First-principles data

Calculations on CrMoPAs$_{3}$ (space group No. 8) with HSE06 yield a theoretical energy gap of 0.00 eV.
Calculations on TiSiGe (space group No. 13) (biaxial ε$_{∥}$ = -3%, (010) plane) with PET-OMAD-S (machine-learned potential) yield an atomic volume of 13.9 A^3/atom.
With GFN1-xTB (tight binding), we obtain for AlB$_{4}$N$_{5}$ (space group No. 82) (-3% [001] uniaxial strain) a conduction-band effective mass of 2.12 m₀.
With r²SCAN, we obtain for neptunium trifluoride (space group No. 176) a maximum atom-resolved spin moment of 3.518 μ_B.
With AM05, we obtain for Ba2ScBiN6 (space group P4/mmm) (+0.8% uniaxial strain along [110]) a density of states within about 0.2 eV of the Fermi energy of 1.062 states/eV per atom.
Calculations on Zn5STe4 (space group Imm2) with PBEsol yield a formation energy of -0.46 eV per atom.
Calculations on C15 YCo$_{2}$ with PBEsol yield an atomic volume of 14.6 A^3/atom. Measurements on it find a volume of 15.65 Å³/atom (diffraction).
Calculations on rhombohedral double perovskite Ba$_{2}$BiTaO$_{6}$ (under 6 GPa) with PBEsol yield an atomic volume of 15.0 A^3/atom.
Calculations on AsP (space group No. 12) (under 0.5 GPa) with mBEEF (remark: doubtful: it relaxed to a cell whose proportions differ from the given one's by over 8%) yield a theoretical energy gap of 0.00 eV. Experiment gives P0.5As0.5 (alloy, Cmce) at ambient pressure a band gap of 0.26 eV (absorption edge from polarised infrared reflection).
Calculations on La$_{5}$YSb$_{6}$ (space group No. 12) with PBEsol yield a formation energy of -1.24 eV per atom.
Calculations on ordered AlP$_{0.25}$As$_{0.75}$ (space group No. 38) with HSE06@PBE yield a theoretical energy gap of 1.96 eV.
Calculations on ScAg$_{5}$As (space group No. 123) (biaxial ε$_{∥}$ = -1%, (001) plane) with r²SCAN yield a theoretical energy gap of 0.00 eV.
Calculations on Zr3Pd2Ni2Bi2As2 (space group Pm) with PET-OMat-S (machine-learned potential) (remark: without LO-TO splitting) yield a highest phonon wavenumber at q = 0 (without LO–TO splitting) of 259 cm⁻¹.
Calculations on LaZr$_{2}$Pb (space group No. 63) with PBEsol yield a bulk modulus of 64 GPa.
With MACE-MPA-0+D3(BJ) (machine-learned potential), we obtain for ordered In$_{0.75}$Ga$_{0.25}$P$_{0.25}$As$_{0.75}$ (space group No. 156) (biaxial ε$_{∥}$ = +0.75%, (0001) plane) an atomic volume of 26.9 A^3/atom.
Calculations on rhombohedral potassium niobate with r²SCAN yield an atomic volume of 13.0 A^3/atom. Experimentally, KNbO3 (P4mm) has a volume of 12.98 Å³/atom (diffraction).